DFT results

crystal & symmetry & system & method & remark & result & experiment \\
\hline
PbHgTe$_{2}$ & Pmn2$_{1}$ & at 1 GPa & HSE & - & calculated bandgap energy 0.6 eV & - \\
CdIn2SiN4 & I-42m & - & evGW@r²SCAN & - & calculated minimum vertical band gap 2.131 eV & - \\
Cu2InScSe3S & P1 & on the lattice of Cu2InAlSe3S & optB88-vdW & - & calculated minimum vertical band gap 1.055 eV & - \\
SrAg$_{2}$Sn$_{3}$ & P6/mmm & - & MS-PBEl & - & volume 26 Å^3/atom & - \\
wolframite-type magnesium molybdate & P2/c & - & optB86b-vdW & - & calculated minimum vertical band gap 2.561 eV & MgMoO4 (C2/m): optical gap = 4.97 eV (the energy at which the edge's Urbach tails converge, from 100 to 500 K, by optical absorption, on a single crystal) \\
TeSePtS$_{6}$ & Cm & - & HLE17 & - & electron band mass 0.84 m0 & - \\
Ta4WMoAg2 & Amm2 & - & LAK & - & DOS near E$_{F}$ (about ±0.2 eV) 0.726 states/eV per atom & - \\
PtAuAg$_{2}$ & P4mm & - & GGA-PBEsol & - & compression modulus 165 GPa & - \\
CrNi$_{5}$ & Cmmm & - & SOGGA & - & volume 10 Å^3/atom & - \\
IrCuGa$_{4}$ & I422 & - & GGA-PBEsol & - & compression modulus 130 GPa & - \\
Sn$_{6}$Si$_{3}$Ge & R3m & at 1.5 GPa & PET-OMAD-S (machine-learned potential) & - & volume 28 Å^3/atom & - \\
HfTiMoPt & P4mm & - & r²SCAN & - & formation enthalpy -0.6 eV atom⁻¹ & - \\
BaAg$_{2}$HfSeS$_{3}$ & P1 & - & HSE & - & calculated bandgap energy 1.7 eV & - \\
potassium aluminate & P6$_{3}$/mmc & - & LDA & - & volume 11 Å^3/atom & KAlO2 (Pbca): volume = 14.35 Å³/atom (300 K, diffraction) \\
AgGa & R$\bar{3}$m & - & r²SCAN & - & basal-plane ρλ 6.528 10⁻¹⁶ Ω m²; (ρλ)_c 11.00 10⁻¹⁶ Ω m² & - \\
ZrTaC & C2/m & - & r²SCAN+SOC & - & DOS near E$_{F}$ (about ±0.2 eV) 0.527 states/eV per atom & - \\
L12 Pt$_{3}$Pb & Pm$\bar{3}$m & - & WC & without LO-TO splitting & highest-frequency Γ mode without LO–TO splitting 156 cm⁻¹ & - \\
CsRbCu$_{2}$BrCl$_{3}$ & Cm & - & GGA-PBEsol & - & electron band mass 0.35 m0 & - \\
Hf$_{2}$CoN & Cmcm & -1.6% uniaxial strain along [010] & HSE & - & volume 14 Å^3/atom & - \\
SrPd$_{2}$Ge$_{2}$ & I4/mmm & - & GGA-PBEsol & - & calculated bandgap energy 0.0 eV & band gap = 0 eV (ThCr2Si2 type, a metal, no gap) \\
Cu2HgPbTe4 & I-42m & - & PET-OMAD-S (machine-learned potential) & - & formation enthalpy -0.1 eV atom⁻¹ & - \\
Sr3Sc2O6 & I4/mmm & - & GGA-PBEsol & - & static dielectric constant κ 30 & - \\
Cu2Pt & Cmcm & - & r²SCAN+SOC & - & DOS near E$_{F}$ (about ±0.2 eV) 0.308 states/eV per atom & - \\
Ga2AlAs3 & I-4m2 & at 0.5 GPa & PET-OMat-S+D3(BJ) (machine-learned potential) & - & volume 23 Å^3/atom & - \\